Calculated properties

- Ta5Re2Os8Al5 (I4/m), (121) surface: r2SCAN meta-GGA surface formation energy 3.32 J/m2
- ScTi4Cu8Zn3 (Pm-3m): DFT (PBEsol) B<sub>0</sub> 138 GPa
- orthorhombic Bi<sub>2</sub>Fe<sub>2</sub>O<sub>5</sub> (Cmce, No. 64): r²SCAN+U+rVV10 volume 14.3 Å³/atom
- triclinic NaFe<sub>4</sub>N<sub>4</sub> (P1, No. 1): r2SCAN meta-GGA shear modulus 35 GPa, tensile modulus 94 GPa
- monoclinic CuZnGaS<sub>3</sub> (P2<sub>1</sub>, No. 4): HSE06 hybrid DFT calculated energy band gap 2.48 eV
- orthorhombic CaTaWC (Cmcm, No. 63): r2SCAN meta-GGA formation enthalpy -0.32 eV per atom
- Gd2CrNiSi4 (Pmmn): r2SCAN meta-GGA calculated energy band gap 0.00 eV
- trigonal ScSn<sub>3</sub>Bi<sub>5</sub> (P3m1, No. 156): r²SCAN+rVV10 total magnetic moment per atom 0.00 Bohr magnetons per atom
- Sr2LaGaS5 (Pna21): r2SCAN meta-GGA volume 24.5 Å³/atom
- BiNbSbSe6 (P21/m): r²SCAN+rVV10 largest site-resolved magnetic moment 0.68 μ_B, magnetic polarization J 0.00 T, energy gain of the FM state over the most stable alternative spin configuration -23 meV per magnetic atom
- monoclinic V<sub>3</sub>PdSb<sub>3</sub> (C2/m, No. 12): r²SCAN+rVV10 volume 19.1 Å³/atom
- orthorhombic Cs<sub>2</sub>Mn<sub>3</sub>S<sub>4</sub> (Ibam, No. 72): r2SCAN meta-GGA volume 26.5 Å³/atom [experiment: volume 26.86 Å³/atom (diffraction)]
- monoclinic V<sub>2</sub>Mn<sub>3</sub> (C2/m, No. 12), double counting: fixed, bands: pbesol, kelvin: 600: PBEsol+DMFT at 600 K with a fixed double counting share of the density of states projected onto magnetic ions at the poorer gap edge in dynamical mean-field theory (0 if there is no gap or a wide band sets it) 0.00 %
- Ti6MnGe (Pm-3): r2SCAN meta-GGA volume 16.2 Å³/atom
- SrLaMnRhO6 (R3), couplings: orders, transition: Curie, tesla: 5: r²SCAN+U fit to orders, Monte Carlo T<sub>C</sub> (energy-mapping method) 212 K
- monoclinic PtTi<sub>2</sub>O<sub>6</sub> (P2<sub>1</sub>/c, No. 14): r2SCAN meta-GGA volume 10.5 Å³/atom